Calculated properties

* orthorhombic B5N4As [Imm2]: PET-MAD-S 1.6 (machine-learned potential) (remark: without LO-TO splitting) highest-frequency Γ mode without LO–TO splitting 1091 cm⁻¹
* rhombohedral Ni3Te4 [R-3m], P = 5 GPa: PBEsol+DMFT max. long-lived d moment (PM state) 0.131 μ_B, largest equal-time local magnetic moment of any d shell 0.997 μ_B, quasiparticle mass enhancement factor m*/m_b 1.273
* B2 NiAl [Pm-3m]: EAM (force field) arithmetic mean of the Voigt and Reuss shear moduli 24.29 GPa, Young's modulus (Voigt–Reuss–Hill average) 67.38 GPa, elastic tensor component C11 104.1 GPa, elastic tensor component C12 97.25 GPa, elastic tensor component C44 65.40 GPa, Poisson's ratio (Voigt–Reuss–Hill average) 0.387 [measured: shear modulus 76 GPa, Young's modulus 206 GPa (B2), C11 212 GPa, C12 143.2 GPa (single crystal), C44 116.8 GPa (single crystal), Poisson's ratio 0.318 (ultrasonic pulse-echo)]
* tetragonal Sr3AsClBr2 [P4/mmm]: DFT-HSE06 unit-cell edge length a 6.175 angstrom, length of lattice vector c 6.283 angstrom, mass per unit volume 3.695 g/cm^3, mean nearest-neighbour distance 3.088 angstrom, shortest center-to-vertex distance in the Cl coordination polyhedron 3.088 angstrom, d_max from Cl to its first coordination shell 3.088 angstrom
* hexagonal La6InGa [P-6m2]: DFT-HSE06 calculated band gap E_g 0.0 eV
* monoclinic C7H5Sb [Pc]: TASK calculated band gap E_g 1.9 eV
* monoclinic Ni2Fe2Co2Pd [Cm], R3m site ordering, fraction of unlike pairs = 0%: HSEsol (remark: doubtful: it includes the strain energy of another functional's geometry) ΔE relative to the Pm ordered structure (46% unlike pairs) 52.71 meV atom⁻¹
* orthorhombic TaNbBiO7F [Amm2]: DFT-PBEsol calculated band gap E_g 0.0 eV
* stannite Cu2ZnSiTe4 [I-42m], -3% [110] uniaxial strain: DFT (LDA) (remark: doubtful: the gap is so narrow that the bands may be crossed or inverted) calculated direct band gap 0.117 eV [measured: unstrained Cu2ZnSiTe4 (stannite, I-42m): band gap 1.47 eV (300 K, direct)]
* KFeHf2O6 [Amm2]: DFT-r2SCAN (remark: not the ground state) mass per unit volume 6.672 g/cm^3, mean nearest-neighbour distance 2.063 angstrom, unit-cell edge length a 8.087 angstrom, unit cell dimension b 5.645 angstrom, length of lattice vector c 5.974 angstrom, ⟨d_NN⟩ (Fe site, 5-fold coordination) 2.085 angstrom
* hexagonal LaPt [P6_3/mmc]: rev-vdW-DF2 formation energy per atom -1.1 eV atom⁻¹ [measured: LaPt (Cmcm): formation enthalpy -199 kJ/mol, or -1.03 eV/atom (298 K, high temperature calorimetry)]
* orthorhombic Co6Pd5Ni [Immm]: PET-OMat-S (machine-learned potential) (remark: doubtful: it relaxed to a cell whose proportions differ from the given one's by over 8%) arithmetic mean of the Voigt and Reuss shear moduli 76.64 GPa, Young's modulus (Voigt–Reuss–Hill average) 197.9 GPa, Poisson's ratio (Voigt–Reuss–Hill average) 0.291, polycrystalline longitudinal sound velocity 5.068 km s⁻¹, polycrystalline shear wave velocity 2.751 km s⁻¹, elastic-constant Debye temperature T_D 389.6 K
* ZrTi4Se10 [P-3m1]: rev-vdW-DF2 (remark: doubtful: it includes the strain energy of another functional's geometry) formation energy per atom -1.2 eV atom⁻¹
* CsLiCdSe2 [P2/c]: DFT-PBEsol (remark: doubtful: it relaxed to a cell whose proportions differ from the given one's by over 8%) calculated band gap E_g 1.8 eV
* Mg2SbAs3 [Cmc21], at 1.5 GPa: DFT-PBEsol conduction-band effective mass 0.34 m₀
* tetragonal Ca2OPo [P4/nmm]: DFT-PBEsol (remark: doubtful) direction-averaged hole mass m_h (harmonic mean) 0.566 m₀